With DFT (PBEsol), we obtain for Co3In2Ni [Amm2] an a-axis length of 3.909 Å, a unit-cell parameter b of 3.451 Å, a c of 11.94 Å, a theoretical density of 9.593 g/cm³ and a mean nearest-neighbour (NN) spacing of 2.516 Å. With r2SCAN+D3(BJ), we obtain for S6Se4W5 [Cm] (-2.4% equibiaxial strain in (001)) an a-axis length of 15.44 Å, a unit-cell parameter b of 3.146 Å, a c of 11.40 Å, a theoretical density of 8.569 g/cm³, a mean nearest-neighbour (NN) spacing of 2.427 Å and a shortest center-to-vertex distance in the W coordination polyhedron of 2.393 Å. With DFT (PBEsol), we obtain for Ge3N8Si3 [R-3m] (+1.2% [1-100] uniaxial strain) an a-axis length of 5.700 Å, a c of 13.82 Å, a theoretical density of 5.346 g/cm³, a mean nearest-neighbour (NN) spacing of 1.841 Å, a shortest center-to-vertex distance in the N coordination polyhedron of 1.777 Å and a longest N–neighbour distance in the first coordination sphere of 1.999 Å. With DFT (PBE), we obtain for Si2TiV [Cmmm] (at a pressure of 12 GPa) an a-axis length of 3.404 Å, a unit-cell parameter b of 4.106 Å, a c of 7.361 Å, a theoretical density of 5.003 g/cm³, a mean nearest-neighbour (NN) spacing of 2.482 Å and a shortest center-to-vertex distance in the Ti coordination polyhedron of 2.556 Å. When unstrained La2O2S (P-3m1) is measured, the density is 5730 kg/m³. When unstrained La2O2S (hexagonal, P-3m1) is measured, a = 4.04 Å. Calculations on hexagonal La2O2S [P-3m1] (-0.75% equibiaxial strain in (0001)) with DFT (PBE) yield an a-axis length of 4.033 Å, a c of 7.008 Å, a theoretical density of 5.752 g/cm³, a mean nearest-neighbour (NN) spacing of 2.541 Å, a shortest center-to-vertex distance in the S coordination polyhedron of 3.045 Å and a longest S–neighbour distance in the first coordination sphere of 3.045 Å. With DFT (PBE), we obtain for SeTeZn2 [P-4m2] an a-axis length of 4.222 Å, a c of 5.946 Å, a theoretical density of 5.286 g/cm³, a mean nearest-neighbour (NN) spacing of 2.553 Å, a shortest center-to-vertex distance in the Te coordination polyhedron of 2.643 Å and a longest Te–neighbour distance in the first coordination sphere of 2.643 Å. With DFT (PBEsol), we obtain for CoAg2Cu [Pmm2] (at 6 GPa) an a-axis length of 2.631 Å, a unit-cell parameter b of 4.383 Å, a c of 4.659 Å, a theoretical density of 10.46 g/cm³, a mean nearest-neighbour (NN) spacing of 2.598 Å and a shortest center-to-vertex distance in the Co coordination polyhedron of 2.603 Å. With DFT (PBE), we obtain for EuZnS2 [R-3m] an a-axis length of 3.927 Å, a c of 18.81 Å, a theoretical density of 5.583 g/cm³ and a mean nearest-neighbour (NN) spacing of 2.701 Å. In the lab, Si3W5 (I4/mcm) shows a = 9.605, c = 4.964 Å (Si3W5 type) and a density of 14.4 g/cm³ (298 K). Calculations on Si3W5 [I4/mcm] with DFT (PBEsol) yield an a-axis length of 9.597 Å, a c of 4.938 Å, a theoretical density of 14.65 g/cm³, a mean nearest-neighbour (NN) spacing of 2.510 Å, a shortest center-to-vertex distance in the W coordination polyhedron of 2.469 Å and a longest W–neighbour distance in the first coordination sphere of 3.207 Å. Calculations on InS2Ta [P-6m2] with DFT (PBEsol) yield an a-axis length of 3.274 Å, a c of 8.703 Å, a theoretical density of 7.397 g/cm³, a mean nearest-neighbour (NN) spacing of 2.536 Å, a shortest center-to-vertex distance in the In coordination polyhedron of 2.790 Å and a longest In–neighbour distance in the first coordination sphere of 2.790 Å. Calculations on MoW [Amm2] (+0.75% [010] uniaxial strain) with DFT (PBEsol) yield an a-axis length of 4.436 Å, a unit-cell parameter b of 3.165 Å, a c of 13.30 Å, a theoretical density of 14.93 g/cm³, a mean nearest-neighbour (NN) spacing of 2.720 Å and a shortest center-to-vertex distance in the W coordination polyhedron of 2.718 Å. As measured, O3PbSi (P2/c) has a density of 6.49 g/cm³ (crystalline). With DFT (PBE), we obtain for O3PbSi [Pm-3m] an a-axis length of 3.747 Å, a theoretical density of 8.941 g/cm³, a mean nearest-neighbour (NN) spacing of 2.029 Å, a shortest center-to-vertex distance in the Pb coordination polyhedron of 2.650 Å and a longest Pb–neighbour distance in the first coordination sphere of 2.650 Å. Calculations on In8S3Se5 [Pm] with PBE+D3(BJ) yield an a-axis length of 6.880 Å, a unit-cell parameter b of 3.975 Å, a c of 16.62 Å, a theoretical density of 5.150 g/cm³, a mean nearest-neighbour (NN) spacing of 2.592 Å and a β angle of the conventional unit cell of 90.28 deg. With DFT (PBE), we obtain for C6GeSi3 [Cm] an a-axis length of 16.90 Å, a unit-cell parameter b of 2.824 Å, a c of 4.277 Å, a theoretical density of 3.841 g/cm³, a mean nearest-neighbour (NN) spacing of 1.721 Å and a β angle of the conventional unit cell of 104.2 deg. Calculations on SbNi2AlO6 [R3] (+1% biaxial strain in the (0001) plane) with DFT (PBE) yield an a-axis length of 5.147 Å, a c of 13.55 Å, a theoretical density of 5.804 g/cm³, a mean nearest-neighbour (NN) spacing of 1.979 Å, a shortest center-to-vertex distance in the O coordination polyhedron of 1.909 Å and a longest O–neighbour distance in the first coordination sphere of 2.120 Å. In the lab, PtTi (Pm-3m) shows a = 3.192 Å (diffraction). Calculations on B2 PtTi [Pm-3m] with DFT (PBEsol) yield an a-axis length of 3.139 Å, a theoretical density of 13.05 g/cm³ and a mean nearest-neighbour (NN) spacing of 2.718 Å.